DFT results

Fe4Ni11S16 (P3m1, no. 156)
functional: r2SCAN
maximum on-site magnetic moment: 3.49 μB
volume magnetization μ_0M: 0.30 T
spin polarization ratio at the Fermi energy (absolute value): 73 %
ferromagnetic stabilization energy relative to the lowest competing magnetic order: 21 meV per magnetic atom

PdNi (I41/amd, no. 141)
functional: PBE
maximum on-site magnetic moment: 0.84 μB
volume magnetization μ_0M: 0.47 T
spin polarization ratio at the Fermi energy (absolute value): 80 %
ferromagnetic stabilization energy relative to the lowest competing magnetic order: 68 meV per magnetic atom

VF2 (Pbcn, no. 60)
functional: r2SCAN+U+rVV10
maximum on-site magnetic moment: 2.27 μB
volume magnetization μ_0M: 0.00 T
ferromagnetic stabilization energy relative to the lowest competing magnetic order: -13.1 meV per magnetic atom

Re3CsTe3 (P63/m, no. 176)
functional: r2SCAN+rVV10
remark: the magnetic order is undecided
maximum on-site magnetic moment: 0.53 μB
volume magnetization μ_0M: 0.11 T
spin polarization ratio at the Fermi energy (absolute value): 65 %
ferromagnetic stabilization energy relative to the lowest competing magnetic order: 0.8 meV per magnetic atom

OsK2Rb2O4 (C2/m, no. 12)
functional: r2SCAN
maximum on-site magnetic moment: 0.81 μB
volume magnetization μ_0M: 0.00 T
ferromagnetic stabilization energy relative to the lowest competing magnetic order: -1 meV per magnetic atom

VCoTl2Cl6 (Pc, no. 7)
functional: r2SCAN+U+rVV10
maximum on-site magnetic moment: 2.65 μB
volume magnetization μ_0M: 0.00 T
ferromagnetic stabilization energy relative to the lowest competing magnetic order: -69 meV per magnetic atom

Rb2MnAs2 (Ibam)
functional: r2SCAN
remark: the magnetic order is undecided
maximum on-site magnetic moment: 3.42 μB
volume magnetization μ_0M: 0.21 T
spin polarization ratio at the Fermi energy (absolute value): 100 %
ferromagnetic stabilization energy relative to the lowest competing magnetic order: 3 meV per magnetic atom

MoAlO3 (R-3, no. 148)
functional: HSE06
maximum on-site magnetic moment: 1.30 μB
volume magnetization μ_0M: 0.00 T

Cr2MgLi2O5 (C2, no. 5)
functional: r2SCAN+U
maximum on-site magnetic moment: 2.43 μB
volume magnetization μ_0M: 0.00 T
ferromagnetic stabilization energy relative to the lowest competing magnetic order: -39.6 meV per magnetic atom

MnPbK2Se4 (I-42m, no. 121)
functional: r2SCAN
maximum on-site magnetic moment: 4.32 μB
volume magnetization μ_0M: 0.00 T

Pr2Fe3Co6Si9 (I4/mmm)
functional: PBEsol
remark: 4f moments left out; the magnetic order is undecided
maximum on-site magnetic moment: 0.42 μB
volume magnetization μ_0M: 0.08 T
spin polarization ratio at the Fermi energy (absolute value): 28 %
ferromagnetic stabilization energy relative to the lowest competing magnetic order: 0.0 meV per magnetic atom

NiCrSb2 (P-3m1, no. 164)
functional: r2SCAN
maximum on-site magnetic moment: 3.46 μB
volume magnetization μ_0M: 0.00 T
spin polarization ratio at the Fermi energy (absolute value): 0.0 %
ferromagnetic stabilization energy relative to the lowest competing magnetic order: -22 meV per magnetic atom

Be2EuLi2Ge2 (R-3m, no. 166)
functional: r2SCAN+rVV10
remark: the magnetic order is undecided
maximum on-site magnetic moment: 6.75 μB
volume magnetization μ_0M: 0.71 T
spin polarization ratio at the Fermi energy (absolute value): 78 %
ferromagnetic stabilization energy relative to the lowest competing magnetic order: 1 meV per magnetic atom

TcMoUSb (F-43m, no. 216)
functional: PBE
maximum on-site magnetic moment: 1.20 μB
volume magnetization μ_0M: 0.00 T
spin polarization ratio at the Fermi energy (absolute value): 0.0 %
ferromagnetic stabilization energy relative to the lowest competing magnetic order: -23 meV per magnetic atom

FeNa4O3 (C2/m, no. 12)
functional: r2SCAN
maximum on-site magnetic moment: 3.07 μB
volume magnetization μ_0M: 0.00 T
ferromagnetic stabilization energy relative to the lowest competing magnetic order: -24.4 meV per magnetic atom

VNbO4 (I41md, no. 109)
functional: r2SCAN+U
maximum on-site magnetic moment: 1.52 μB
volume magnetization μ_0M: 0.35 T
ferromagnetic stabilization energy relative to the lowest competing magnetic order: 6.1 meV per magnetic atom

Co6MnSb (P-6m2, no. 187)
functional: r2SCAN
maximum on-site magnetic moment: 3.55 μB
volume magnetization μ_0M: 1.58 T
spin polarization ratio at the Fermi energy (absolute value): 55 %
ferromagnetic stabilization energy relative to the lowest competing magnetic order: 30 meV per magnetic atom

V2CuAg2BaO8 (P-1, no. 2)
functional: r2SCAN
remark: the magnetic order is undecided
maximum on-site magnetic moment: 0.68 μB
volume magnetization μ_0M: 0.00 T
ferromagnetic stabilization energy relative to the lowest competing magnetic order: 0.0 meV per magnetic atom

SnFeRh2 (I4/mmm, no. 139)
functional: r2SCAN
maximum on-site magnetic moment: 3.38 μB
volume magnetization μ_0M: 0.81 T
spin polarization ratio at the Fermi energy (absolute value): 8 %
ferromagnetic stabilization energy relative to the lowest competing magnetic order: 126.8 meV per magnetic atom
lab value: saturation moment per atom = 0.925 μB

TlMn2AsTe (I4mm, no. 107)
functional: r2SCAN+rVV10
maximum on-site magnetic moment: 3.98 μB
volume magnetization μ_0M: 0.00 T
ferromagnetic stabilization energy relative to the lowest competing magnetic order: -407 meV per magnetic atom

AlNi3LiO5 (Cm, no. 8)
functional: r2SCAN
maximum on-site magnetic moment: 1.59 μB
volume magnetization μ_0M: 0.00 T
ferromagnetic stabilization energy relative to the lowest competing magnetic order: -93 meV per magnetic atom

FeMgO2 (I41/a, no. 88)
functional: r2SCAN+U
maximum on-site magnetic moment: 3.46 μB
volume magnetization μ_0M: 1.19 T
ferromagnetic stabilization energy relative to the lowest competing magnetic order: 3 meV per magnetic atom

Ba2Ce2U3O11 (R-3m)
functional: r2SCAN+U
remark: the magnetic order is undecided
maximum on-site magnetic moment: 1.72 μB
volume magnetization μ_0M: 0.33 T
ferromagnetic stabilization energy relative to the lowest competing magnetic order: 0.0 meV per magnetic atom

Tc2Ti2Ba3O11 (Cmm2, no. 35)
functional: r2SCAN+U
maximum on-site magnetic moment: 1.49 μB
volume magnetization μ_0M: 0.00 T
ferromagnetic stabilization energy relative to the lowest competing magnetic order: -394 meV per magnetic atom